DFT results

Task: estimate the HSE result for CaNi₂PdZn₂ intermetallic (No. 164).
Answer: formation energy from the elements -0.29 eV atom⁻¹

Task: estimate the PET-OMat-S (machine-learned potential) result for NaScTe₂ (sodium scandium telluride) (No. 166).
Answer: G_VRH 18.55 GPa, E_VRH 46.63 GPa, elastic tensor component C11 65.03 GPa, elastic tensor component C12 17.74 GPa, elastic tensor component C13 19.46 GPa and elastic tensor component C33 47.19 GPa

Task: estimate the GGA-PBEsol result for Ag₂CaCl₄ (silver calcium chloride) (No. 12).
Answer: compression modulus 23 GPa

Q: What does r2SCAN+D4 give for Ga3Al2N2Sb3 (R3m) (remark: doubtful: it includes the strain energy of another functional's geometry)?
A: The formation energy from the elements is 0.09 eV atom⁻¹.

Q: What does rev-vdW-DF2+U+SOC give for ThCr2Si2-type GdIr₂Si₂ (-1% isotropic strain within the (001) plane)?
A: The magnetization M is 0.00 μB per atom.

Task: estimate the r²SCAN result for Ta₂Zr₅ intermetallic (No. 139) (remark: without LO-TO splitting).
Answer: highest phonon wavenumber at q = 0 (without LO–TO splitting) 178 cm^-1

Task: estimate the MACE-MPA-0 (machine-learned potential) result for ordered RbIBr₀.₅Cl₀.₅ (No. 8) (superlattice, 1/1 stacking).
Answer: G_VRH 3.24 GPa, E_VRH 8.45 GPa, ω_max(Γ) of the simulation cell 195.0 cm^-1, ν_H 0.303, v_L (polycrystal) 1.904 km s⁻¹ and S-wave velocity of the polycrystalline material 1.013 km s⁻¹

Task: estimate the GGA-PBEsol result for BaCuGaSn₂ intermetallic (No. 107).
Answer: intrinsic resistivity at 300 K 15.6 μΩ-cm

Task: estimate the LDA result for Pd2AuIn3 (P-3m1).
Answer: V/N 17.5 Å³ per atom

Q: What does r2SCAN+D4 give for antifluorite dimagnesium carbide (+3% isotropic strain within the (001) plane)?
A: The strain energy is 20.86 meV per atom and the ⟨σ_∥⟩ (tension positive) is 7.916 GPa.

As measured, unstrained InSe (P63/mmc) has a highest zone-centre phonon of 227 cm⁻¹ (micro-Raman at room temperature).
Task: estimate the PET-OMat-S+D3(BJ) (machine-learned potential) result for beta-InSe (P63/mmc) (+1% uniaxial strain along [1-100]) (remark: without LO-TO splitting).
Answer: highest phonon wavenumber at q = 0 (without LO–TO splitting) 220 cm^-1

Task: estimate the HSE result for ScZrF6 (Fm-3m).
Answer: lowest zone-center optical phonon frequency (negative if imaginary) 63.42 cm^-1

Task: estimate the GGA-PBEsol result for Cu₂InSScSe₃ (No. 1) (remark: doubtful).
Answer: low-frequency dielectric constant 13.1

Q: What does r2SCAN+rVV10 give for Ti₃ReAu₂ intermetallic (No. 123)?
A: The mean density of states in a window of roughly ±0.2 eV centred on E_F is 0.691 states/eV per atom, the spin polarization near E_F is 14.78 % and the maximum site-projected spin moment is 0.899 μ_B.

Task: estimate the PET-OMat-S (machine-learned potential) result for Ru₂CoAl₄ intermetallic (No. 166) (-1% uniaxial strain parallel to [112̄0]).
Answer: lowest zone-center optical phonon frequency (negative if imaginary) 97.78 cm^-1

Task: estimate the r2SCANh result for ordered In₀.₄Al₀.₆As (No. 119) (at a pressure of 3 GPa).
Answer: calculated band gap 2.13 eV